Calculated properties

Formula; Space group; System; observed; Theory; Remark; Result
La2PdCu; Amm2; -; -; r2SCAN+rVV10; -; "density of states N(E) averaged over approximately EF ± 0.2 eV 0.939 states/eV per atom; mean Fermi speed 3.486 10⁵ m/s"
tetragonal Li2NaRbTe2; P4mm; -; -; LDA; doubtful; directional harmonic mean hole mass ⟨1/mh*⟩⁻¹ 0.717 m0
Ag2InGaSe4; I-42m; -; -; SevenNet-l3i5 (machine-learned potential); -; formation enthalpy -0.43 eV per atom
chalcopyrite MgSiP2; I-42d; -1% uniaxial strain along [110]; "unstrained MgSiP2 (I-42d): a = 5.72, c = 10.11 Å; unstrained MgSiP2 (chalcopyrite, I-42d): density = 2.296 g/cm³ (X-ray)"; r2SCAN; -; "lattice parameter a 5.694 Å; lattice constant c 10.27 Å; volumetric mass density 2.282 g/cm^3; average nearest-neighbor distance ⟨dNN⟩ 2.322 Å; shortest Mg–neighbor distance in the first coordination shell 2.535 Å; longest Mg–X distance (X = first-shell neighbor) 2.542 Å"
trigonal SSe2Sr3; P-3m1; +0.5% axial strain in the [1-100] direction; -; r2SCAN; -; "strain energy 0.160 meV atom⁻¹; uniaxial stress (tension positive) 0.346 GPa"
monoclinic Cd3MgSSe3; Pm; -; -; PBEsol; -; average volume per atom 26.7 A^3/atom
monoclinic CdClIMgO2Pb; Cm; -; -; MACE-MPA-0 (machine-learned potential); -; formation enthalpy -1.48 eV per atom
tetragonal AgInSe4Zn2; I-42m; -; -; PET-MAD-S 1.6 (machine-learned potential); -; K0 55 GPa
tetragonal BeSe; P4_2/mnm; -; -; r2SCAN+D3(BJ); -; formation enthalpy -0.86 eV per atom
tetragonal BaIn2O4; I4_1/amd; -; -; EV93; -; "direction-averaged optical dielectric constant 4.017; long-wavelength index of refraction (isotropic average) 2.004; refractive index difference ne − no 0.000"
Au2CuVTe4; P-42m; -; -; r2SCAN; -; "directional harmonic mean hole mass ⟨1/mh*⟩⁻¹ 0.314 m0; highest zone-center phonon frequency of the computed cell 265.7 cm-1"
InB3N4; P-43m; -; -; TASK; doubtful; directional harmonic mean hole mass ⟨1/mh*⟩⁻¹ 0.890 m0
tetragonal Ag2SrZr; P4/mmm; -; -; vdW-DF2; -; average volume per atom 26.1 A^3/atom
tetragonal AgNi5; P4/mmm; -; -; PBEsol; without LO-TO splitting; ω_max(Γ) 288 cm-1
Cu2HgSnS4; I-42m; -; -; LDA; without LO-TO splitting; ω_max(Γ) 351 cm-1
rhombohedral Al2AsP; R-3m; -; -; PET-OMat-S (machine-learned potential); -; formation enthalpy -0.27 eV per atom
triclinic GaOPSe3; P1; -; -; r2SCAN; -; static dielectric constant κ 8.0
tetragonal BiCuOSe; P4/nmm; -; -; PBEsol; -; average volume per atom 16.9 A^3/atom
ScGaN2; P4/nmm; -; -; HSE06; -; average volume per atom 10.5 A^3/atom
rhombohedral SiSn; R-3m; -; -; LAK; -; "density of states N(E) averaged over approximately EF ± 0.2 eV 0.153 states/eV per atom; mean Fermi speed 4.416 10⁵ m/s"
tetragonal CCuLa2Ni; P4/mmm; -; -; r2SCAN+rVV10; -; formation enthalpy -0.21 eV per atom
orthorhombic BeCd2O3; Imm2; under biaxial strain of -1.6% in the (001) plane; -; PBEsol; -; calculated band gap 0.43 eV
monoclinic Br3Cd; C2; -; -; HSE12; -; minimum optical phonon frequency ω_min at the Γ point (imaginary modes negative) 18.47 cm-1
BaSO4; I41/amd; -; -; HSEsol; -; calculated band gap 7.23 eV
tetragonal C4GeSi4Sn; I-4; -0.75% axial strain in the [001] direction; -; PET-OMat-S+D3(BJ) (machine-learned potential); -; average volume per atom 13.0 A^3/atom
tetragonal Ca8GeP2Sn; I4/mmm; external pressure of 1 GPa; -; r2SCAN; -; average volume per atom 29.0 A^3/atom
monoclinic KNa3O10S4; Pm; -; -; BLYP; -; conduction-band effective mass 1.80 m0
tetragonal CMo2Si2Sr; P4/mmm; -; -; rVV10; -; formation enthalpy -0.25 eV per atom
Ba4SSe3; P4/mmm; -; -; HSE06; -; "volumetric mass density 4.767 g/cm^3; average nearest-neighbor distance ⟨dNN⟩ 3.258 Å; lattice parameter a 4.655 Å; lattice constant c 13.16 Å; mean Ba-site bond distance (CN = 6) 3.291 Å"
orthorhombic AlCuPt2; Cmmm; -; -; LDA; -; average volume per atom 13.3 A^3/atom
HgHBr; P1; -; -; PET-OMAD-S+D3(BJ) (machine-learned potential); -; formation enthalpy -0.32 eV per atom
monoclinic Ga2PdRh3; P2/m; -; -; HSE06; -; density of states N(E) averaged over approximately EF ± 0.2 eV 0.420 states/eV per atom